Calculations on Ga3Al3Ti8 (C2/m) with SevenNet-0 (machine-learned potential) yield a compression modulus of 117 GPa. With rVV10, we obtain for gold at the antimony position in SnSb2Te4 (R-3m) (1 in 8) a calculated widest band gap in the vicinity of the Fermi level of 0.201 eV and a calculated energy separation between the highest filled and lowest empty states of 0.000 eV. Calculations on the (110) face of InHf5 (P4/mmm) (4.4 Å film) with hybrid DFT (HSE06) yield a work function of 4.07 eV. With hybrid DFT (HSE06), we obtain for tellurium at the boron position in Ga3BAs4 (P1) (1 in 4) a substitutional energy of 1.06 eV. Calculations on neutral magnesium on the zinc site in Zn2MgSr5 (Fmmm) (32-atom cell, from the pure elements) with PET-MAD-S 1.6 (machine-learned potential) yield a defect formation enthalpy ΔH_f of 0.51 eV. With DFT (r2SCAN), we obtain for the (001) face of RbSbO2 (C2/c) (7.0 Å film) an ionisation energy of 4.52 eV. Calculations on Cr substituting for Cu in CuCNS (P63mc) (1 in 8) with AM05 yield a calculated widest band gap in the vicinity of the Fermi level of 1.363 eV and a calculated energy separation between the highest filled and lowest empty states of 1.363 eV. Experiment gives undoped CuCNS (P63mc) a band gap of 3.6 eV. With DFT (r2SCAN), we obtain for AlTi6As2 (P-62m) a cell parameter a of 6.840 Å and a unit-cell parameter c of 3.628 Å.